Compound	Symmetry	Case	Functional	Remark	Result	experiment
B8Lu3Sc	#191	ε_biax = +1% in the (11-20) plane	DFT (r2SCAN)	-	lattice constant c 3.687 Å; density 8.220 g/cm³; mean distance to the nearest neighbour 2.099 Å; shortest distance from B to its first shell of neighbours 1.830 Å; longest distance from B to its first shell of neighbours 1.901 Å; strain normal to the (11-20) plane -0.231 %	-
Cd2S2Se3Zn3	#160	ε_biax = -2% in the (11-20) plane	hybrid DFT (HSE06)	-	lattice constant c 49.27 Å; density 5.096 g/cm³; mean distance to the nearest neighbour 2.430 Å; shortest distance from Cd to its first shell of neighbours 2.505 Å; longest distance from Cd to its first shell of neighbours 2.611 Å; strain normal to the (11-20) plane 1.812 %	-
Al3CoGe2Sc3	#189	ε_biax = +1% in the (10-10) plane	DFT (r2SCAN)	-	lattice constant c 4.007 Å; density 4.552 g/cm³; mean distance to the nearest neighbour 2.589 Å; shortest distance from Al to its first shell of neighbours 2.523 Å; longest distance from Al to its first shell of neighbours 2.672 Å; strain normal to the (10-10) plane -0.528 %	-
chalcopyrite MgSiAs2	I-42d	+0.8% biaxial strain in the (100) plane	DFT (r2SCAN)	-	lattice constant c 10.79 Å; density 3.563 g/cm³; mean distance to the nearest neighbour 2.429 Å; shortest distance from As to its first shell of neighbours 2.364 Å; longest distance from As to its first shell of neighbours 2.622 Å; strain normal to the (100) plane -0.756 %	unstrained MgSiAs2 (I-42d): a = 5.908, c = 10.6 Å
gamma-InSe	#160	-1.6% axial strain in the [11-20] direction	r2SCAN+D3(BJ)	-	lattice constant c 25.42 Å; density 5.481 g/cm³; mean distance to the nearest neighbour 2.637 Å; shortest distance from In to its first shell of neighbours 2.637 Å; longest distance from In to its first shell of neighbours 2.785 Å; mean transverse strain 0.446 %	unstrained InSe (rhombohedral, R3m): density 5.59 g/cm³; unstrained InSe (γ, R3m): c = 24.95 Å
hexagonal TeZn	#186	ε_biax = +1.2% in the (10-10) plane	DFT (r2SCAN)	-	lattice constant c 7.186 Å; density 5.519 g/cm³; mean distance to the nearest neighbour 2.651 Å; shortest distance from Zn to its first shell of neighbours 2.651 Å; longest distance from Zn to its first shell of neighbours 2.674 Å; strain normal to the (10-10) plane -0.841 %	unstrained TeZn (F-43m): density 5.64 g/cm³ (300 K); unstrained TeZn (wurtzite, P63mc): a = 4.31, c = 7.09 Å (298 K)
BiInS2	#160	-	DFT-PBEsol	doubtful	lattice constant c 22.39 Å	-
CaIn2SnO6	R3	-0.75% biaxial strain in the (10-10) plane	DFT (r2SCAN)	-	lattice constant c 14.63 Å; density 6.231 g/cm³; mean distance to the nearest neighbour 2.105 Å; shortest distance from In to its first shell of neighbours 2.101 Å; longest distance from In to its first shell of neighbours 2.290 Å; strain normal to the (10-10) plane 0.684 %	-
CsKLiP	#160	-	hybrid DFT (HSE06)	doubtful: two programs disagree under PBEsol	lattice constant c 23.69 Å	-
AgGa2NaS4	#82	-	hybrid DFT (HSE06)	doubtful: two programs disagree under PBEsol	lattice constant c 10.06 Å	-
Ge2S3	R-3	-	r2SCAN+rVV10	doubtful: two programs disagree under rVV10	lattice constant c 19.85 Å	-
Al2AsInSb2	#8	-	DFT (r2SCAN)	-	lattice constant c 10.70 Å; density 4.646 g/cm³; mean distance to the nearest neighbour 2.634 Å; mean distance from As to its 4 nearest neighbours 2.608 Å	-
SeTe7Zn8	#156	ε_biax = -3% in the (10-10) plane	hybrid DFT (HSE06)	-	lattice constant c 27.41 Å; density 5.694 g/cm³; mean distance to the nearest neighbour 2.587 Å; shortest distance from Zn to its first shell of neighbours 2.439 Å; longest distance from Zn to its first shell of neighbours 2.640 Å; strain normal to the (10-10) plane 2.382 %	-
Li2O	#136	-0.75% axial strain in the [100] direction	DFT-PBEsol	-	lattice constant c 3.061 Å; density 1.766 g/cm³; mean distance to the nearest neighbour 1.889 Å; shortest distance from O to its first shell of neighbours 1.889 Å; longest distance from O to its first shell of neighbours 1.909 Å; mean transverse strain 0.348 %	unstrained Li2O (Fm-3m): density 2.013 g/cm³ (given as specific gravity)
stannite Cu2CdSnS4	I-42m	+3.6% uniaxial strain along [100]	DFT (r2SCAN)	-	lattice constant c 10.74 Å; density 4.733 g/cm³; mean distance to the nearest neighbour 2.363 Å; shortest distance from Cd to its first shell of neighbours 2.554 Å; longest distance from Cd to its first shell of neighbours 2.554 Å; mean transverse strain -1.423 %	unstrained Cu2CdSnS4 (stannite, I-42m): a = 5.586, c = 10.834 Å (300 K); unstrained Cu2CdSnS4 (tetragonal, I-42m): density 4.77 g/cm³ (X-ray density)
N	#71	P = 4.5 GPa	r2SCAN+D3(BJ)	doubtful: two programs disagree under rev-vdW-DF2	lattice constant c 4.265 Å	-
Cr3N2	#166	-2.4% axial strain in the [1-100] direction	DFT (r2SCAN)	-	lattice constant c 21.57 Å; density 7.101 g/cm³; mean distance to the nearest neighbour 1.954 Å; shortest distance from N to its first shell of neighbours 1.941 Å; longest distance from N to its first shell of neighbours 2.020 Å; mean transverse strain 0.541 %	-
GaOsTl	#107	-	DFT (r2SCAN)	doubtful	lattice constant c 9.828 Å; mean distance from the Tl site to its 10 nearest neighbours 3.038 Å	-
β-AgMgSb	#129	ε_biax = +0.75% in the (100) plane	DFT (r2SCAN)	-	lattice constant c 6.939 Å; density 6.275 g/cm³; mean distance to the nearest neighbour 2.902 Å; shortest distance from Ag to its first shell of neighbours 2.921 Å; longest distance from Ag to its first shell of neighbours 3.112 Å; strain normal to the (100) plane -0.543 %	-
F12MgSb2	#2	-	r2SCAN+D3(BJ)	doubtful: two programs disagree under rVV10	lattice constant c 8.595 Å	-
Cd2SiS4	I-42m	+3% uniaxial strain along [100]	DFT (r2SCAN)	-	lattice constant c 9.509 Å; density 3.619 g/cm³; mean distance to the nearest neighbour 2.250 Å; shortest distance from Si to its first shell of neighbours 2.130 Å; longest distance from Si to its first shell of neighbours 2.130 Å; mean transverse strain -1.041 %	-
Cd2P4SiSn	#82	ε_biax = +1.2% in the (110) plane	DFT (r2SCAN)	-	lattice constant c 11.19 Å; density 4.343 g/cm³; mean distance to the nearest neighbour 2.378 Å; shortest distance from Sn to its first shell of neighbours 2.527 Å; longest distance from Sn to its first shell of neighbours 2.537 Å; strain normal to the (110) plane -0.837 %	-
GeS2Se6Sn3	#156	-1.2% axial strain in the [1-100] direction	r2SCAN+D3(BJ)	-	lattice constant c 24.61 Å; density 5.466 g/cm³; mean distance to the nearest neighbour 2.614 Å; shortest distance from Sn to its first shell of neighbours 2.576 Å; longest distance from Sn to its first shell of neighbours 2.686 Å; mean transverse strain 0.318 %	-
delafossite CuO2Sc	#166	-0.8% axial strain in the [1-100] direction	DFT (r2SCAN)	-	lattice constant c 17.06 Å; density 4.610 g/cm³; mean distance to the nearest neighbour 1.894 Å; shortest distance from O to its first shell of neighbours 1.822 Å; longest distance from O to its first shell of neighbours 1.822 Å; mean transverse strain 0.176 %	unstrained CuO2Sc (3-layer polytype, R-3m): a = 3.22, c = 17.1 Å (powder)
8H-SZn	-	ε_biax = -2.4% in the (10-10) plane	hybrid DFT (HSE06)	-	lattice constant c 24.47 Å; density 4.170 g/cm³; mean distance to the nearest neighbour 2.320 Å; shortest distance from S to its first shell of neighbours 2.319 Å; longest distance from S to its first shell of neighbours 2.341 Å; strain normal to the (10-10) plane 2.012 %	unstrained SZn (8H, P63mc): a = 3.82, c = 24.96 Å; unstrained SZn (wurtzite, P63mc): density 4.102 g/cm³
Ag3F7Ti	#160	-2% axial strain in the [11-20] direction	DFT (r2SCAN)	-	lattice constant c 9.783 Å; density 5.790 g/cm³; mean distance to the nearest neighbour 2.064 Å; shortest distance from F to its first shell of neighbours 1.917 Å; longest distance from F to its first shell of neighbours 1.979 Å; mean transverse strain 0.773 %	-
scheelite SrWO4	I41/a	+1.5% uniaxial strain along [110]	DFT (r2SCAN)	-	lattice constant c 11.88 Å; density 6.291 g/cm³; mean distance to the nearest neighbour 1.917 Å; shortest distance from W to its first shell of neighbours 1.785 Å; longest distance from W to its first shell of neighbours 1.788 Å; mean transverse strain -0.438 %	unstrained SrWO4 (I41/a): a = 5.417, c = 11.951 Å (powder, diffraction); unstrained SrWO4 (tetragonal, I41/a): density 6.372 g/cm³ (X-ray)
C2CuRb	#131	-	hybrid DFT (HSE06)	doubtful: two programs disagree under PBEsol	lattice constant c 8.506 Å	c = 8.326 Å (X-ray powder diffraction)
Cl2Cs2I2Sn	#139	ε_biax = +1.6% in the (100) plane	hybrid DFT (HSE06)	-	lattice constant c 19.64 Å; density 3.736 g/cm³; mean distance to the nearest neighbour 3.209 Å; shortest distance from Sn to its first shell of neighbours 2.802 Å; longest distance from Sn to its first shell of neighbours 2.864 Å; strain normal to the (100) plane -0.604 %	unstrained Cl2Cs2I2Sn (I4/mmm): a = 5.59, b = 5.59, c = 18.898 Å (single crystal, 293 K, single-crystal X-ray diffraction)
C4CdHgN4S4	#82	+1.5% axial strain in the [100] direction	DFT (r2SCAN)	doubtful: two programs disagree under PBEsol	lattice constant c 4.206 Å	unstrained C4CdHgN4S4 (I-4): c = 4.218 Å (X-ray diffraction)
HgS2Sn	#156	+1% axial strain in the [11-20] direction	hybrid DFT (HSE06)	doubtful: two programs disagree under PBEsol	lattice constant c 10.52 Å	-
tetragonal perovskite HfO3Sr	-	ε_biax = +1.5% in the (100) plane	DFT (r2SCAN)	-	lattice constant c 8.419 Å; density 7.482 g/cm³; mean distance to the nearest neighbour 2.196 Å; shortest distance from Hf to its first shell of neighbours 2.078 Å; longest distance from Hf to its first shell of neighbours 2.105 Å; strain normal to the (100) plane -1.043 %	unstrained HfO3Sr (orthorhombic perovskite, Pnma): density 7.6 g/cm³